N incorporated on the O sublattice (NO) (site 1 of 5) in triclinic magnesium pyroborate (dopant: N, 10%) was studied in PBE, where its cell length a equals 3.183 angstrom, its b lattice parameter equals 6.269 angstrom, its cell length c equals 9.268 angstrom, its mean dopant–nearest-neighbour distance equals 1.416 angstrom and its relative variation of the volume per atom equals 1.552 %.
Within PBE+D3(BJ), ordered In$_{0.25}$Ga$_{0.75}$Te (space group P3m1) is found to have a cell length a of 4.126 angstrom and a cell length c of 16.89 angstrom.
Ti$_4$CN$_3$ (space group Pmmm) was studied in PBEsol, where its cell length a equals 2.989 angstrom, its b lattice parameter equals 4.218 angstrom and its cell length c equals 5.987 angstrom.
ZrTiSi4 (space group F222) was studied in r²SCAN, where its cell length a equals 4.954 angstrom, its b lattice parameter equals 8.495 angstrom and its cell length c equals 8.762 angstrom.
Within PBEsol, TaWCN (space group Pmm2) (-2% biaxial strain in the (001) plane, indexed on the ordered cell) is found to have a cell length a of 2.791 angstrom, a b lattice parameter of 2.862 angstrom and a cell length c of 5.106 angstrom.
Fe$_3$PtPd$_2$ (space group P4/mmm) was studied in PBE, where its cell length a equals 2.716 angstrom, its cell length c equals 11.29 angstrom, its density equals 11.46 g/cm^3, its ⟨d$_{NN}$⟩ equals 2.687 angstrom and its separation of the closest pair of atoms equals 2.685 angstrom.
Within r²SCAN, Au$_3$CuIn$_2$ (space group P4mm) is found to have a cell length a of 3.595 angstrom and a cell length c of 8.490 angstrom.
Si substituting for N (next to 3 Al and 1 Sc) in ScAlN2 (space group R3m) (1 in 14) was studied in LDA, where its cell length a equals 3.302 angstrom, its cell length c equals 16.06 angstrom, its average distance from the dopant site to its 4 nearest neighbors equals 2.423 angstrom and its relative variation of the volume per atom equals 5.005 %.
Cd incorporated on the Cu sublattice (CdCu) in ordered CuGa$_{0.5}$Al$_{0.5}$O$_2$ (space group P$\bar{3}$m1) ((0001)-oriented, in-plane biaxial strain of -3%, 1 of 8 sites doped) was studied in PBEsol, where its cell length a equals 2.824 angstrom, its cell length c equals 11.73 angstrom, its average distance from the dopant site to its 2 nearest neighbors equals 2.101 angstrom and its relative variation of the volume per atom equals 1.995 %.
Within PBEsol, Sr incorporated on the Y sublattice (SrY) (7-fold site) in LaY$_2$LuO$_6$ (space group Pm) (sublattice concentration 1/6) is found to have a cell length a of 5.904 angstrom, a b lattice parameter of 3.775 angstrom, a cell length c of 6.346 angstrom, an average distance from the dopant site to its 7 nearest neighbors of 2.575 angstrom and a relative variation of the volume per atom of 2.746 %.
Within r²SCAN, Ga incorporated on the Si sublattice (GaSi) (next to 4 Ge) in SnSi$_2$CGe$_2$ (space group P3m1) (dopant: Ga, 12.5%) is found to have a cell length a of 3.791 angstrom, a cell length c of 9.420 angstrom, an average distance from the dopant site to its 4 nearest neighbors of 2.381 angstrom and a relative variation of the volume per atom of 0.403 %.
Bi on a lattice site (BiTe) in tellurium-I (biaxial ε$_∥$ = +1.6% on (0001), 5.56% Bi) was studied in rev-vdW-DF2, where its cell length a equals 4.464 angstrom, its cell length c equals 5.908 angstrom, its average distance from the dopant site to its 2 nearest neighbors equals 3.013 angstrom and its relative variation of the volume per atom equals -0.462 %.
Within PBE, I substituting for S (site 1 of 2) in a sheet of Sn3S5Se (20% I) is found to have a cell length a of 6.632 angstrom, a vertical distance between the top and bottom atoms of 3.643 angstrom, an average distance from the dopant site to its 3 nearest neighbors of 3.122 angstrom and a change in the in-plane area per atom of 5.646 %.
Within r²SCAN, Ru$_2$IrNiSi$_8$ (space group P2/m) is found to have a cell length a of 6.820 angstrom, a b lattice parameter of 3.913 angstrom, a cell length c of 6.908 angstrom, a density of 6.471 g/cm^3, a ⟨d$_{NN}$⟩ of 2.374 angstrom and a lattice angle β of the conventional cell of 109.4 deg.
AlBAs$_2$ (space group P$\bar{4}$m2) was studied in PBE, where its cell length a equals 3.684 angstrom and its cell length c equals 5.463 angstrom.
In the lab, RbZn4As3 (P4/mmm) shows a = 4.171, c = 10.355 Å (200 K, diffraction). Within r²SCAN, RbZn4As3 (space group P4/mmm) is found to have a cell length a of 4.149 angstrom and a cell length c of 10.41 angstrom.
Br substituting for Se (6-fold site) in a sheet of Bi2Sb2As2Se2Te7 (1 in 4) was studied in PBE, where its cell length a equals 4.265 angstrom, its b lattice parameter equals 11.33 angstrom, its vertical distance between the top and bottom atoms equals 7.425 angstrom, its average distance from the dopant site to its 6 nearest neighbors equals 3.251 angstrom and its change in the in-plane area per atom equals 2.482 %.
Sb$_2$SSeI$_2$ (space group P2$_1$/m) was studied in PBE+D3(BJ), where its cell length a equals 8.529 angstrom, its b lattice parameter equals 4.083 angstrom and its cell length c equals 10.26 angstrom.
Within PBE, Pb2Si3C5 (space group C2) is found to have a cell length a of 10.46 angstrom, a b lattice parameter of 4.751 angstrom, a cell length c of 7.418 angstrom, a density of 7.021 g/cm^3, a ⟨d$_{NN}$⟩ of 1.974 angstrom and a lattice angle β of the conventional cell of 134.2 deg.
Within PBE, Pb substituting for Ge (4-fold site) in CaBe2Ge2 (space group Cmme) (1 in 12) is found to have a cell length a of 5.781 angstrom, a b lattice parameter of 5.774 angstrom, a cell length c of 9.905 angstrom, an average distance from the dopant site to its 4 nearest neighbors of 2.576 angstrom and a relative variation of the volume per atom of 3.037 %.
Within PBEsol, a (001) surface slab of indium (slab thickness of about 11 Å) is found to have a cell length a of 3.366 angstrom, a ⟨d$_{NN}$⟩ of 3.308 angstrom and a vertical distance between the top and bottom atoms of 9.198 angstrom.
AlGa3As4 (space group Cm) was studied in PBE, where its cell length a equals 7.032 angstrom, its b lattice parameter equals 4.066 angstrom, its cell length c equals 13.46 angstrom, its density equals 4.696 g/cm^3, its ⟨d$_{NN}$⟩ equals 2.485 angstrom and its mean interatomic distance between aluminum and its 4 nearest neighbouring atoms equals 2.482 angstrom.
ordered W$_{0.5}$Mo$_{0.5}$O$_2$ (space group P$\bar{6}$m2) was studied in PBE+D3(BJ), where its cell length a equals 2.823 angstrom and its cell length c equals 9.999 angstrom.
ordered KPbP$_{0.5}$Sb$_{0.5}$ (space group P3m1) was studied in PBE, where its cell length a equals 4.440 angstrom and its cell length c equals 12.68 angstrom.